According to EAM (force field), NiPtCoFe (Pmmm) (remark: without LO-TO splitting) has a highest-frequency Γ mode without LO–TO splitting of 278 cm^-1.
According to DFT (r2SCAN), NbTaSc2O8 (P2) (strained +6.75% in shear between [010] and [100]) has a mean nearest-neighbour (NN) spacing of 1.942 Å, a shortest center-to-vertex distance in the O coordination polyhedron of 1.862 Å and a longest O bond length in the first coordination shell of 2.304 Å.
According to PBE+D4, AgAuMg6 (I4/mmm) has an average DOS within approximately ±0.4 eV of the Fermi level of 0.307 states/eV per atom.
At the PBE0@PBE level, SnGe2N4 (R3m) (under biaxial strain of +2.4% in the (0001) plane) shows a calculated direct band gap of 2.107 eV.
According to DFT (LDA), Bi2Ag3In2 (C2/m) has a V/N of 22.7 A^3/atom.
According to hybrid DFT (HSE06), TiPbO2S (P4/mmm) has a calculated direct band gap of 0.779 eV.
Experiment gives SnO2 (P42/mnm) a band gap of 3.6 eV (bulk). At the DFT (r2SCAN) level, rutile SnO2 (P42/mnm) shows a calculated bandgap of 1.74 eV.
At the DFT-PBE level, GaYO3 (C2/m) shows a mean distance d_avg of the 6 nearest atoms from the Y site of 2.282 Å.
According to hybrid DFT (HSE06), Al5PAs3Sb (Cm) has a calculated direct band gap of 1.854 eV.
At the DFT (LDA) level, InGaLa2O6 (R-3) shows a me* of 0.57 m_e.
At the DFT-PBEsol level, ordered PbS0.2Te0.8 (I4/mmm) (under 4.5 GPa) shows a V/N of 29.5 A^3/atom.
At the MACE-MPA-0+D3(BJ) (machine-learned potential) level, 3R-tungsten disulfide (R3m) (uniaxially strained by +1.6% along [11-20], zero transverse strain) shows an E(ε) − E(0) of 3.653 meV/atom and a uniaxial stress σ (positive in tension) of 4.021 GPa.
At the DFT (LDA) level, NbBa2YO6 (P4/mmm) (remark: doubtful: it includes the strain energy of another functional's geometry) shows an E_f of -3.35 eV/atom.
Experimentally, PbHfO3 (perovskite, Pbam) at ambient pressure has a band gap of 3.4 eV (optical measurement). According to GLLB-SC, cubic lead hafnate (under 3 GPa) has a calculated direct band gap of 4.670 eV.
When SiO2 (P3221) is measured, the volume is 12.62 Å³/atom (diffraction). According to DFT (LDA), low quartz (silica) has a V/N of 12.3 A^3/atom.
According to MACE-MPA-0 (machine-learned potential), HfTiCN (Pm) ([001] axis strained uniaxially by +1.6%) has an E(ε) − E(0) of 3.814 meV/atom and a uniaxial stress σ (positive in tension) of 6.798 GPa.
According to DFT-PBE, W2CoFeO8 (P2) has a lattice parameter along the a axis of 4.701 Å, a b of 5.737 Å, a c lattice constant of 4.970 Å, a ρ of 7.562 g/cm^3, a mean nearest-neighbour (NN) spacing of 1.904 Å and a cell angle beta (conventional cell) of 90.22 °.
Experiment gives unstrained LiNbO3 (R-3) a volume of 11.26 Å³/atom (diffraction). According to PET-OMAD-S (machine-learned potential), ilmenite lithium niobate (under biaxial strain of -1.2% in the (10-10) plane) has a V/N of 10.9 A^3/atom.
According to RPBE, CoCuSr4N4 (C2/m) (under biaxial strain of +0.5% in the (001) plane) has an E(ε) − E(0) of 0.378 meV/atom and an average in-plane stress (σxx + σyy)/2 (tensile > 0) of 0.622 GPa.
Experimentally, AgAlO2 (Pna21) has an optical gap of 2.95 eV (at an unstated temperature, on a powder). At the WC level, silver aluminate (AgAlO2) (Pna21) shows a calculated bandgap of 0.75 eV.
According to DFT-PBE, HfTi5CN5 (Cm) ([100] axis strained uniaxially by -0.5%) has a lattice parameter along the a axis of 13.30 Å, a b of 3.054 Å, a c lattice constant of 6.104 Å, a ρ of 6.872 g/cm^3, a mean nearest-neighbour (NN) spacing of 2.107 Å and a shortest center-to-vertex distance in the Hf coordination polyhedron of 2.194 Å.
At the DFT-PBEsol level, WTiLi2O6 (P4/m) shows a ρ of 5.397 g/cm^3, a mean nearest-neighbour (NN) spacing of 1.984 Å, a lattice parameter along the a axis of 5.250 Å, a c lattice constant of 3.813 Å and a mean distance d_avg of the 6 nearest atoms from the Ti site of 1.947 Å.
At the GFN1-xTB (tight binding) level, SnSi3 (P-4m2) (+5.4% shear strain between [100] and [001]) shows an E(ε) − E(0) of 8.490 meV/atom and a σ_shear of 2.095 GPa.
According to DFT-PBEsol, CoMn (P4/mmm) (under biaxial strain of -3% in the (110) plane) has an out-of-plane strain ε⊥ for the (110) orientation of 2.994 %.